optB86b-vdW gives RhO(OH) in R3m an energy of formation of -0.92 eV/atom. r²SCAN predicts that CdVF4 in P21/c has a density of 5.31 g/cm³, an energy above competing phases of 67 meV/atom, a cohesive energy of 4.29 eV/atom and a states at Fermi level of 0.04 per eV per atom. r²SCAN gives CaCu3Ru4O12 in Im-3 a density of 6.75 g/cm³, a cohesive energy of 4.93 eV/atom and a states at Fermi level of 0.307 per eV per atom. GGA-PBE predicts that antiperovskite Mn3ZnC in Pm-3m has a largest atomic moment of 2.09 μB, a magnetisation of 1.40 T, a size of the spin polarisation at Fermi level of 34 % and a lead of parallel spins over the best other order of 44 meV per magnetic atom. In the lab, it shows an ordered moment of 1.3 μB (powder, for Mn, 295 K, neutron diffraction) and a saturation moment per atom of 0.942 μB (cubic perovskite, ferromagnetic cubic phase, extrapolated from 231 K). HSEsol gives PbMg2Cl6 in P-31m a volume of 24.6 Å³/atom. r2SCAN+U gives AgFeCrF7 in Cc an energy of formation of -2.51 eV/atom. r²SCAN gives UTa2WC4 in P63/mmc a volume of 11.7 Å³/atom. r²SCAN gives LuRu3Si2 in P6/mmm (without spin polarization) a volume of 15.7 Å³/atom. DD-r2SCANH with spin-orbit coupling gives Pb2La2O7 in Cmc21 an excess of the least direct gap over the band gap by DD-r2SCANH of 0.00 eV. GGA-PBE gives Ir6Ga2B in Fm-3m a net moment of 0.00 μB/atom. GGA-PBEsol gives Ni2RhAl3 in P4/mmm a volume of 12.2 Å³/atom. r²SCAN predicts that TaV2B4 in Immm has an energy of formation of -0.85 eV/atom. r²SCAN gives RbPaS3 in I4/mcm a volume of 28.9 Å³/atom. r2SCAN+rVV10 predicts that TlInO2 in Ima2 has an energy of formation of -1.31 eV/atom. r²SCAN predicts that HfFe4P2 in P42/mnm has an energy of formation of -0.57 eV/atom. GGA-PBE gives LiCaGe2 in Pnma a density of 3.74 g/cm³, an energy above competing phases of -13 meV/atom, a cohesive energy of 3.26 eV/atom and a states at Fermi level of 0.34 per eV per atom. a learned potential, on a structure that the potential relaxed and DFT didn't predicts that CeY2O5 in C2/c has a volume by a learned potential, on a structure that it relaxed and DFT didn't of 14.47 Å³ per atom, a formation energy by a learned potential, on a structure that it relaxed and DFT didn't of -3.802 eV per atom and an energy above rivals by a learned potential, on a structure that it relaxed and DFT didn't of 124 meV per atom. r²SCAN gives CsPbBiF6 in P-1 an energy of formation of -2.66 eV/atom. r²SCAN predicts that SrZrO3 in R-3 has a density of 5.03 g/cm³ and a cohesive energy of 6.72 eV/atom. When SrZrO3 (Pnma) is measured, the density is 5.48 g/cm³. r²SCAN gives Ba3Pd2O5 in Immm a volume of 16.9 Å³/atom. r²SCAN predicts that VCo2B4 in P42/mmc has a shear modulus of 212 GPa and a Young's modulus of 518 GPa. HSE predicts that NaZnSb in P4/nmm has a calculated least direct gap of 0.06 eV. GGA-PBE predicts that idealized high-cristobalite GaPO4 has a volume of 19.2 Å³/atom. In experiments on GaPO4 (P3121), the volume is 12.74 Å³/atom (293 K, diffraction). HSE gives SrSnF4 in P4/nmm a calculated least direct gap of 4.54 eV. r²SCAN predicts that KRhO3 in Pm-3m has a volume of 12.0 Å³/atom. r2SCAN+U gives K2MnF5 in P4/mmm a net moment of 0.00 μB/atom. r²SCAN predicts that CsLa2CuSe6 in C2/m has a volume of 30.4 Å³/atom. r²SCAN gives V2IrB2 in Pnnm a volume of 10.1 Å³/atom. GGA-PBE predicts that K2CaVCl6 in P21/c has a density of 2.37 g/cm³, an energy above competing phases of 18 meV/atom and a cohesive energy of 3.66 eV/atom. r²SCAN gives VMnBC in Cmcm a shear modulus of 203 GPa and a Young's modulus of 484 GPa. r2SCAN+U gives Cs2CoO3 in C2/m a largest atomic moment of 2.84 μB, a magnetisation of 0.00 T and a lead of parallel spins over the best other order of -299 meV per magnetic atom. r²SCAN gives Fe5Co4Si3 in P-3m1 a largest atomic moment of 2.91 μB, a magnetisation of 1.44 T, a size of the spin polarisation at Fermi level of 94 % and a lead of parallel spins over the best other order of 57 meV per magnetic atom.